We ran r²SCAN on OsPt2Ni in P4/mmm (remark: doubtful) and found that its Fermi velocity averaged over the Fermi surface is 3.533 10⁵ m/s.

When ramsdellite MnO2 in Pnma (+3% biaxial strain in the (001) plane) is calculated with LDA+U, the magnetic moment per atom is 0.0 μB/atom.

When Zn₂Al₂O₅ in P6₃/mmc (at a pressure of 4 GPa) is calculated with GGA-PBEsol, the volume per atom is 10 A^3/atom.

When CaHfPd₄P₄ in C2/m is calculated with GGA-PBEsol, the calculated energy gap is 0.0 eV.

When ZrPtS₄ in P2/m (uniaxial [010] strain of +3%) is calculated with vdW-DF-C09 (remark: doubtful: it includes the strain energy of another functional's geometry), the ΔE vs. the undeformed cell is 8.416 meV per atom.

We ran GGA-PBEsol on CeO2 in I41/amd and found that its bulk modulus is 130 GPa. Measurements on CeO2 (fluorite, Fm-3m) find a bulk modulus of 230 GPa (pressure derivative 4, diamond anvil cell compression).

We ran GGA-PBE on Hg₂Zn₂S₃Se in P3m1 ((112̄0) plane strained biaxially by -1.2%) and found that its perpendicular strain ε⊥ along the (112̄0) normal is 1.282 %.

When ordered AlP₀.₅As₀.₅ in P3m1 (uniaxial [0001] strain of +3%) is calculated with DFT-LDA, the hole effective mass (harmonic mean over directions) is 0.334 m0, the ΔE vs. the undeformed cell is 8.244 meV per atom and the uniaxial stress σ (positive in tension) is 4.175 GPa.

When rock-salt indium nitride (at a pressure of 3 GPa) is calculated with GFN1-xTB (tight binding), the Voigt–Reuss–Hill shear modulus is 77.51 GPa, the polycrystalline Young's modulus (Hill) is 196.2 GPa and the relative enthalpy (H − H_wurtzite) is 69.47 meV per atom.

When TiNbO₄ in I4̄m2 is calculated with GGA-PBE, the volume per atom is 13 A^3/atom.

When zinc-blende cadmium sulphide in F4̄3m (at a pressure of 1 GPa) is calculated with HSE, the calculated Eg^dir is 2.231 eV. Experiment gives CdS (sphalerite, F-43m) at ambient pressure a band gap of 2.42 eV (298 K).

When ScNbO₄ (scandium niobate) in P4̄m2 is calculated with r²SCAN, the lowest optical phonon frequency at Γ (imaginary shown as negative) is -150.6 cm^-1.

When ordered Ge₀.₅Si₂.₅N₄ in R3̄m (at a pressure of 3 GPa) is calculated with GGA-PBEsol (remark: doubtful), the hole effective mass (harmonic mean over directions) is 1.037 m0.

We ran GGA-PBEsol on GaAl2 in P-3m1 (-2.4% biaxial strain in the (0001) plane) (remark: doubtful: the k-mesh, or the interpolation on it, may be too coarse) and found that its volume per atom is 16 A^3/atom.

We ran GGA-PBEsol on fcc tin (uniaxial [111] strain of -1.2%) (remark: doubtful: the k-mesh, or the interpolation on it, may be too coarse) and found that its volume per atom is 27 A^3/atom. In experiments on unstrained Sn (I41/amd), the volume is 27.05 Å³/atom (diffraction).

When BiGe₂InTe₅ in P3m1 is calculated with rev-vdW-DF2, the ρ_calc is 6.775 g/cm³, the mean NN distance is 2.983 Å, the a is 4.296 Å, the c is 16.98 Å and the mean Bi-site bond distance (CN = 6) is 3.177 Å.

We ran SevenNet-0 (machine-learned potential) on EuFe₂PAs in I4mm (-2.4% strain along [100], no Poisson relaxation) and found that its ΔE vs. the undeformed cell is 4.561 meV per atom and its uniaxial stress σ (positive in tension) is -3.854 GPa.

When Bi₃As₅O₁₂ in P1 is calculated with r2SCAN+D3(BJ), the electron effective mass m* is 1.22 m0.

We ran GGA-PBE on In₈N₇Sb in Cm (remark: doubtful: the k-mesh, or the interpolation on it, may be too coarse) and found that its volume per atom is 18 A^3/atom.

When vacancy-ordered double perovskite cesium hexabromopalladate(IV) is calculated with GW (G0W0@PBE), the calculated Eg^dir is 2.376 eV.

We ran PET-MAD-S 1.6 (machine-learned potential) on Ag₄GeCS₆ in Cm and found that its volume per atom is 23 A^3/atom.

When MgAl in R3̄m is calculated with EAM (force field), the volume per atom is 19 A^3/atom.

We ran MACE-MPA-0 (machine-learned potential) on HfGeN₂ in P4/mmm and found that its volume per atom is 12 A^3/atom.

When GaAl3O6 in R3 (+1.6% biaxial strain in the (0001) plane) is calculated with GGA-PBE, the hole effective mass (harmonic mean over directions) is 2.019 m0, the ΔE vs. the undeformed cell is 6.957 meV per atom and the mean in-plane normal stress in the tension-positive convention is 7.853 GPa.